{"compound": "Cm2(CN2)3", "space_group": "C2/m", "method": "r²SCAN", "electron density of states mass [m_e]": 2.5, "effective density of conduction states at 300 K [per cm³]": 1e+20, "distance to the next conduction band of its spin [eV]": 0.35, "hole mass [m_e]": 2.5, "hole density of states mass [m_e]": 4.0, "effective density of valence states at 300 K [per cm³]": 2e+20}
{"compound": "AlLa2Ru3", "space_group": "P63/mmc", "method": "r²SCAN", "field gradient Vzz (La) [×10²¹ V/m²]": 4.08, "field gradient's asymmetry (La)": 0.00, "quadrupole coupling size (La) [MHz]": 20.3, "highest NQR line (La) [MHz]": 4.35, "field gradient Vzz (Ru) [×10²¹ V/m²]": -6.65, "field gradient's asymmetry (Ru)": 0.62}
{"compound": "BiIRaSr", "space_group": "R3m", "method": "r²SCAN+rVV10", "formation energy [eV/atom]": -1.46}
{"compound": "Eu2I2Se", "space_group": "R-3m", "method": "r²SCAN+rVV10", "magnetisation [T]": 0.90}
{"compound": "C12H16I3KMnO15", "space_group": "P1", "method": "r²SCAN+U+rVV10", "hole mass (along a) [m_e]": 0.62, "hole mass (at 3° from the normal to the ab plane) [m_e]": 12}
{"compound": "CuGe3Ni5", "space_group": "P63/mcm", "method": "r²SCAN", "absorption of a small sphere in water (400 to 700 nm) [μm²/μm³]": 19, "absorption of a small sphere in water (700 to 1350 nm) [μm²/μm³]": 7.3}
{"compound": "Ba4Mn3CmO12", "space_group": "C2/m", "method": "r²SCAN+U", "mean Bader charge (Ba) [e]": 1.61, "mean Bader charge (Mn) [e]": 1.95, "mean Bader charge (Cm) [e]": 2.27, "mean Bader charge (O) [e]": -1.22}
{"compound": "CsLiS3U", "space_group": "Cmcm", "method": "r²SCAN+rVV10 shifted to the HSE06 gap", "refractive index at long wavelengths": 2.11, "electronic permittivity": 4.47, "refractive index at 589 nm": 2.21, "birefringence at long wavelengths": 0.178, "birefringence at 589 nm": 0.241, "onset of direct absorption at 1 per μm [eV]": 2.84}
{"compound": "ZrNbAl4", "space_group": "F-43m", "method": "r²SCAN", "volume [Å³/atom]": 16.6}
{"compound": "SrCeAgSe2S", "space_group": "Cmcm", "method": "r²SCAN+rVV10", "nearest neighbours (Ag–S) [Å]": 2.57, "nearest neighbours (Ag–Se) [Å]": 2.62, "nearest neighbours (Ce–S) [Å]": 2.90, "nearest neighbours (Sr–S) [Å]": 3.02}
{"compound": "CuAu2Zn6", "space_group": "C2/m", "method": "r²SCAN", "mean Bader charge (Cu) [e]": 0.09, "mean Bader charge (Au) [e]": -0.89, "mean Bader charge (Zn) [e]": 0.28}
{"compound": "F3Y", "space_group": "Cmcm", "method": "r²SCAN shifted to the HSE06 gap", "refractive index at long wavelengths": 1.57, "electronic permittivity": 2.46, "refractive index at 589 nm": 1.58, "birefringence at long wavelengths": 0.050, "birefringence at 589 nm": 0.051, "Abbe number": 100, "expt.": "F3Y (Pnma): refractive index 1.46 (at 2500 nm), electronic permittivity 2.397 (along b, 295 K, polarized infrared reflectance)"}
{"compound": "AsLaP4", "space_group": "P21/m", "method": "r²SCAN", "electron effective mass [m_e]": 0.49}
{"compound": "GaIrMnO6", "space_group": "C2/c", "method": "r²SCAN+U", "bulk over shear modulus": 1.78, "longitudinal sound speed [km/s]": 5.97, "transverse sound speed [km/s]": 3.38, "mean sound speed [km/s]": 3.76, "Debye temperature [K]": 515, "minimum lattice thermal conductivity [W/(m K)]": 1.5}
{"compound": "BrErMoO4", "space_group": "P-1", "method": "r²SCAN", "volume [Å³/atom]": 17.4}
{"compound": "C2CsO2", "space_group": "C2/m", "method": "r²SCAN shifted to the HSE06 gap", "onset of direct absorption at 1 per μm [eV]": 4.76, "calculated onset above band gap [eV]": 0.55, "onset of direct absorption at 10 per μm [eV]": 4.82, "direct absorption at 589 nm [per μm]": 0.00, "efficiency of an ideal solar cell 0.5 μm thick by direct absorption [%]": 0.0}
{"compound": "CrMoNb6", "space_group": "I4/mmm", "method": "r²SCAN", "plasma frequency [eV]": 6.23, "rms Fermi velocity [×10⁵ m/s]": 5.04, "resistivity times mean free path [×10⁻¹⁶ Ω m²]": 6.86, "lowest plasma frequency [eV]": 5.07, "highest plasma frequency [eV]": 6.73, "resistivity times mean free path along best axis [×10⁻¹⁶ Ω m²]": 5.87}
{"compound": "YZr5In6", "space_group": "Immm", "method": "r²SCAN", "bulk modulus [GPa]": 91}
{"compound": "Bi6Ca2Sn", "space_group": "C2/m", "method": "r²SCAN+rVV10", "permittivity at 633 nm (ε1)": -11, "permittivity at 633 nm (ε2)": 25}
{"compound": "Ge2PtRh3", "space_group": "Pmc21", "method": "r²SCAN", "plasma frequency [eV]": 2.85, "rms Fermi velocity [×10⁵ m/s]": 2.55, "resistivity times mean free path [×10⁻¹⁶ Ω m²]": 17.2, "lowest plasma frequency [eV]": 2.64, "highest plasma frequency [eV]": 3.23, "resistivity times mean free path along best axis [×10⁻¹⁶ Ω m²]": 14.5}
{"compound": "Mn3NiRh12", "space_group": "P4/mmm", "method": "r²SCAN", "shear modulus [GPa]": 118, "Young's modulus [GPa]": 302, "Poisson ratio": 0.28, "density [g/cm³]": 11.2, "hydrostatic bulk modulus [GPa]": 226, "universal anisotropy index": 0.57}
{"compound": "Cl6CsHgTl", "space_group": "P312", "method": "r²SCAN+rVV10", "nearest neighbours (Tl–Cl) [Å]": 2.61, "nearest neighbours (Hg–Cl) [Å]": 2.67, "nearest neighbours (Cs–Cl) [Å]": 3.43}
{"compound": "LiMn2O10P3", "space_group": "P21/m", "method": "r²SCAN+U", "electrons per atom (filled shells, Mn 3d)": 5.2, "band centre from the valence band top (filled shells, Mn 3d) [eV]": -1.82, "electrons per atom (filled shells, P 3p)": 1.0, "band centre from the valence band top (filled shells, P 3p) [eV]": -6.29, "electrons per atom (filled shells, O 2p)": 5.0, "band centre from the valence band top (filled shells, O 2p) [eV]": -4.08}
{"compound": "In6MgSn5", "space_group": "Cmmm", "method": "r²SCAN", "permittivity at 633 nm (ε1)": -42, "permittivity at 633 nm (ε2)": 21}
{"compound": "Mn2PS6", "space_group": "P-31m", "method": "HSE06", "calculated least direct gap [eV]": 0.36}
{"compound": "GeTi2", "space_group": "P63/mmc", "method": "r²SCAN", "colour CIELAB (L*)": 77, "colour CIELAB (a*)": -3, "colour CIELAB (b*)": 3, "colour CIELAB (C*)": 4}
{"compound": "Ag3Ga4La2Mg", "space_group": "P-4m2", "method": "r²SCAN", "electrons per atom (filled shells, Ga 4s)": 1.3, "band centre from the Fermi level (filled shells, Ga 4s) [eV]": -6.21, "electrons per atom (filled shells, Ga 4p)": 2.5, "band centre from the Fermi level (filled shells, Ga 4p) [eV]": -2.15}
{"compound": "C26H28Cl2CuN4O8", "space_group": "P-1", "method": "r²SCAN+rVV10", "hole mass (along b) [m_e]": 3.5}
{"compound": "Cr3MnSe8Tl3", "space_group": "R-3m", "method": "r²SCAN", "resistivity times mean free path along worst axis [×10⁻¹⁶ Ω m²]": 94.5, "spin polarisation of current [%]": 51}
{"compound": "CdCo2F8Mg", "space_group": "Cmmm", "method": "r²SCAN+U", "nearest neighbours (Mg–F) [Å]": 1.99, "nearest neighbours (Co–F) [Å]": 2.01, "nearest neighbours (Cd–F) [Å]": 2.17}
{"compound": "Sc2Pd4GeSi", "space_group": "Amm2", "method": "r²SCAN", "unscreened plasma energy of free electrons [eV]": 3.80, "least unscreened plasma energy over polarisations [eV]": 2.76, "lowest plasmon [eV]": 14.93, "sunlight absorbed by an opaque piece [%]": 46, "daylight through a 10 nm film [%]": 26, "width of hyperbolic range [eV]": 0.00}
{"compound": "F4MnRb", "space_group": "P21/c", "method": "r²SCAN+U", "mean Bader basin volume (Rb) [Å³]": 24.8, "mean Bader basin volume (Mn) [Å³]": 7.8, "mean Bader basin volume (F) [Å³]": 14.9}